Simulation summary

| formula | space group | system | functional | mean atomic volume [Å^3/atom] | measured |
|---|---|---|---|---|---|
| Ti$_{2}$Ag | I4/mmm | - | DFT-r2SCAN | 17 | - |
| InAl$_{3}$O$_{6}$ | R3 | biaxially strained by +1% in the (0001) plane | DFT-PBEsol | 10 | - |
| WRu | Imma | - | DFT-PBE | 15 | - |
| L10 NiZn | P4/mmm | - | DFT (LDA) | 11 | volume 12.19 Å³/atom (diffraction) |